Calculated properties

Ta2Si3C4Ge [I-4m2] (-4.5% biaxial strain in the (110) plane, other dimensions held) was studied in HSE06 hybrid DFT, where its calculated VBM–CBM gap equals 0.00 eV.

rhombohedral magnesium zinc oxide MgZnO$_2$ [No. 160] (ε_[11$\bar{2}$0] = -3%, uniaxial) was studied in DFT-LDA, where its calculated VBM–CBM gap equals 1.60 eV. Experimentally, MgZnO2 (alloy, P63mc) has a band gap of 4.5 eV (film).

Within HSE06 hybrid DFT, trigonal CsTiO$_6$Cl [No. 149] (+2.4% biaxial (0001) strain at constant perpendicular cell length) is found to have a calculated VBM–CBM gap of 2.62 eV.

Within HSE06+D3, C2INO [P-1] is found to have a calculated VBM–CBM gap of 3.56 eV.

Within DFT (PBEsol), monoclinic intermetallic Mg$_6$IrRh$_2$Cu$_3$ [No. 12] (at 6 GPa) is found to have a calculated VBM–CBM gap of 0.00 eV.

rhombohedral Ge$_2$SnN$_4$ [No. 160] was studied in HSE06 hybrid DFT, where its calculated VBM–CBM gap equals 2.30 eV.

tetragonal trilithium niobate (Li$_3$NbO$_4$) [No. 139] (at 9 GPa) was studied in HSE06 hybrid DFT, where its calculated VBM–CBM gap equals 2.61 eV.

rhombohedral barium carbonate (BaCO$_3$) [No. 160] ((0001) plane strained biaxially by -1%) was studied in rev-vdW-DF2, where its calculated VBM–CBM gap equals 4.52 eV.

SnGe7Si4 [P1] (-1.6% biaxial strain in the (001) plane) was studied in GFN1-xTB (tight binding) (remark: doubtful: the gap is so narrow that the bands may be crossed or inverted), where its calculated VBM–CBM gap equals 0.05 eV.

tetragonal Si$_3$C$_2$Ge [No. 119] was studied in r2SCAN meta-GGA, where its calculated VBM–CBM gap equals 0.00 eV.

tetragonal gallium aluminum arsenide Ga$_4$AlAs$_5$ [No. 82] was studied in HISS, where its calculated VBM–CBM gap equals 2.18 eV. When Al0.2Ga0.8As (alloy, F-43m) is measured, the band gap is 1.7 eV (film, host layers of quantum well solar cell).

triclinic CdZnSi$_2$SbP$_3$ [No. 1] (at 6 GPa) was studied in RS-DDH, where its calculated VBM–CBM gap equals 1.39 eV.

monoclinic La$_6$Te$_4$SO [No. 12] was studied in HSE06 hybrid DFT, where its calculated VBM–CBM gap equals 0.00 eV.

MgB2GeO6 [R-3] (+4.5% biaxial strain in the (11-20) plane, other dimensions held) was studied in HISS+SOC, where its calculated VBM–CBM gap equals 7.06 eV.

Within DFT-LDA, tetragonal Al$_4$P$_3$Sb [No. 121] is found to have a calculated VBM–CBM gap of 1.03 eV.

tetragonal intermetallic Cu$_8$Ga [No. 139] was studied in HSE06 hybrid DFT, where its calculated VBM–CBM gap equals 0.00 eV.